DFT results

Crystal & Symmetry & expt. & Method & Result \\
\hline
W₃MoS₈ & P-6m2 & Mo0.25W0.75S2 (alloy, P63/mmc): band gap 2.27 eV (1 layer, 300 K, scanning tunnelling spectroscopy) & HSE06 & calculated smallest direct gap 1.87 eV; calculated Eg (with SOC) 1.28 eV \\
Ag2CoSnS4 & I-4 & - & HSE06 & calculated smallest direct gap 1.91 eV \\
zinc cyanamide (ZnCN₂) & I-4m2 & - & HSE06 & calculated smallest direct gap 4.99 eV \\
Co₃Ga₃O₈ & R-3m & - & HSE06 & calculated smallest direct gap 3.22 eV; calculated Eg (with SOC) 3.19 eV \\